DFT results

With r2SCAN, we obtain for monoclinic Pd₂PtAl₂ (C2) a DOS near EF (about ±0.2 eV) of 0.202 states/eV per atom. Calculations on MnZrO3 (R3c) (+0.75% biaxial strain in the (0001) plane) with HSE06 yield a calculated electronic band gap of 4.52 eV. With GFN1-xTB (tight binding), we obtain for orthorhombic Ag₇Ga (Fmmm) a frequency of the lowest Γ-point optical mode (negative values denote imaginary frequencies) of 51.45 1/cm. With GW (G0W0 from PBEsol), we obtain for hexagonal AlB₂ (aluminum diboride) (P6/mmm) (uniaxially strained by -1% along [1-100]) a DOS near EF (about ±0.2 eV) of 0.118 states/eV per atom. With AM05, we obtain for tetragonal AgSc₂CSn (P4/mmm) a DOS near EF (about ±0.2 eV) of 0.417 states/eV per atom. With PBEsol, we obtain for MgAu4In2 (I4/mmm) a ΔEf of -0.20 eV atom⁻¹. With PBEsol, we obtain for Ta2O5 (Pbam) (-2% uniaxial strain along [100]) an atomic volume of 17.2 Å³ per atom. When unstrained Ta2O5 (Pmmm) is measured, the volume is 12.73 Å³/atom (diffraction). With sX-LDA, we obtain for monoclinic Si₅H₁₀N₂Te₂ (C2/c) (at p = 6 GPa) a calculated lowest direct bandgap of 2.328 eV. Calculations on orthorhombic ordered K₀.₅Na₀.₅TaO₃ (Amm2) (under biaxial strain of +4.5% in the (001) plane) with PBEsol yield a frequency of the lowest Γ-point optical mode (negative values denote imaginary frequencies) of -261.8 1/cm, a relative permittivity εr (electronic contribution, averaged over directions) of 5.613 and a n∞ (orientational average) of 2.369. Calculations on orthorhombic Na₂CdBr₄ (Cmmm) (uniaxially strained by -2.25% along [001]) with HSE06 yield a calculated lowest direct bandgap of 4.379 eV, a median ħω of optical transitions of 9.523 eV, a strain-induced change in total energy of 1.827 meV per atom and a σ_uniaxial (tensile > 0) of -0.733 GPa. With DSH, we obtain for Cd2TaN3 (C2/m) a calculated lowest direct bandgap of 2.208 eV. With r2SCAN, we obtain for tetragonal Cu₄Ga (I-42m) a ΔEf of 0.21 eV atom⁻¹.